NaSi3BO8 [P-1] was studied in r2SCAN, where its formation enthalpy equals -2.9 eV per atom.
Within rVV10, chromous fluoride [P2_1/c, #14] (remark: in its own antiferromagnetic order) is found to have a magnetic moment of 0.0 Bohr magnetons per atom.
In the lab, ZnCr2S4 (Fd-3m) shows a volume of 17.72 Å³/atom (diffraction). Within revTPSS, thiospinel zinc thiochromite is found to have an atomic volume of 18 Å3/atom.
In experiments on TiNi (Pm-3m), the bulk modulus is 140 GPa (B2). B2 titanium nickelide was studied in r2SCAN, where its bulk modulus B_0 equals 175 GPa.
Experimentally, WC (P-6m2) has a = 2.906, c = 2.838 Å (hexagonal, X-ray diffraction). α-tungsten monocarbide was studied in rev-vdW-DF2, where its a-axis length equals 2.913 Å and its c-axis length equals 2.842 Å.
Within r2SCANh, half-Heusler titanium nickel stannide is found to have an elastic tensor component C33 of 256 GPa, an elastic tensor component C44 of 76.5 GPa and an elastic tensor component C66 of 76.5 GPa.
When LiZnN (F-43m) is measured, a = 4.877 Å (C1_b, ordered). Within BLYP, half-Heusler lithium zinc nitride is found to have an a-axis length of 4.983 Å.
Re4Si7 [Cm, #8] was studied in revPBE+D3, where its atomic volume equals 13 Å3/atom.
Within HSEsol, CsSmCdSe3 [Cmcm, #63] is found to have a formation enthalpy of -1.6 eV per atom.
Experimentally, Tl2Hg3Se4 (C2/c) has a volume of 27.26 Å³/atom (293 K, diffraction). Tl2Hg3Se4 [C2/c, #15] was studied in BEEF-vdW, where its atomic volume equals 33 Å3/atom.
When Ca3Fe2Si3O12 (Ia-3d) is measured, the C44 is 85 GPa (andradite, garnet, single crystal, 298 K, 96 mol% andradite). Within LAK, Ca3Fe2Si3O12 [Ia-3d, #230] is found to have an elastic tensor component C33 of 278 GPa, an elastic tensor component C44 of 80.5 GPa and an elastic tensor component C66 of 80.5 GPa.
In experiments on IrAs2 (P21/c), the volume is 17.34 Å³/atom (diffraction). iridarsenite (IrAs2) [P21/c] was studied in r2SCAN+D4, where its atomic volume equals 17 Å3/atom.
chalcopyrite AgFeSe2 was studied in AM05 (remark: in its own antiferromagnetic order), where its magnetic moment equals 0.0 Bohr magnetons per atom.
When NaF (Fm-3m) is measured, the band gap is 11.9 eV. Within mBJ, villiaumite (sodium fluoride) (on the r2SCAN structure) is found to have a computed electronic band gap of 11.2 eV.
Experimentally, Ca5(PO4)3F (P63/m) has a = 9.368, c = 6.884 Å (fluorapatite, 298 K, X-ray diffraction). pentacalcium fluoride triphosphate [P6_3/m, #176] was studied in revPBE+D3, where its a-axis length equals 9.411 Å and its c-axis length equals 6.872 Å.
As measured, Ca2MgSi2O7 (P-421m) has a C11 of 175 GPa (295 K, piezoelectric resonance) and a C13 of 66 GPa (295 K, piezoelectric resonance). Within optB86b-vdW, dicalcium magnesium disilicate [P-42_1m, #113] is found to have a polycrystalline shear modulus G of 39.1 GPa, an isotropic Young's modulus of 103 GPa, an isotropic Poisson's ratio of 0.316, an elastic tensor component C11 of 151 GPa, an elastic tensor component C12 of 84.5 GPa and an elastic tensor component C13 of 52.5 GPa.
Within r2SCAN-L, Nd3Te4 [I-43d, #220] is found to have a formation enthalpy of -1.6 eV per atom.
In the lab, RbSb (P212121) shows a band gap of 0.88 eV. Within r2SCANh, RbSb [P2_12_12_1, #19] (on the r2SCAN+rVV10 structure) is found to have a computed electronic band gap of 1.3 eV.
When HoPO4 (I41/amd) is measured, the highest zone-centre phonon is 1055 cm⁻¹ (295 K, micro-Raman). zircon-type holmium(III) phosphate was studied in PBE+D3 (remark: without LO-TO splitting), where its maximum zone-center phonon frequency (no LO-TO splitting) equals 1031 cm⁻¹.
In the lab, HgIn2S4 (Fd-3m) shows a = 10.83 Å (spinel). mercury thioindate [Fd-3m, #227] was studied in B3LYP, where its a-axis length equals 11.106 Å.
Within BLYP, NaCaB5O6(OH)6·5H2O [P-1] is found to have an elastic tensor component C33 of 53.9 GPa, an elastic tensor component C44 of 14.1 GPa and an elastic tensor component C66 of 11.2 GPa.
Measurements on RbBr (Fm-3m) find a longitudinal speed of sound of 2.58 km/s (B1, polycrystal), a transverse speed of sound of 1.387 km/s (rock salt, single crystal, 295 K, Hill average of single-crystal constants, ultrasonic pulse) and a Debye temperature of 132 K (calorimetric, from specific heat between half and 1.5 times theta). Within revPBE+D3, rock-salt RbBr [Fm-3m] is found to have a speed of sound for longitudinal waves of 2.48 km s⁻¹, a shear wave velocity of 1.36 km s⁻¹ and a θ_D of 122 K.
Within HSE06, scandium(III) fluoride [Pm-3m, #221] is found to have a polycrystalline shear modulus G of 43.8 GPa, an isotropic Young's modulus of 114 GPa, an isotropic Poisson's ratio of 0.305, an elastic tensor component C11 of 253 GPa, an elastic tensor component C12 of 19.7 GPa and an elastic tensor component C13 of 19.7 GPa.
Eu2ZnGe2OS6 [P-42_1m, #113] was studied in LAK, where its magnetic moment equals 1.2 Bohr magnetons per atom.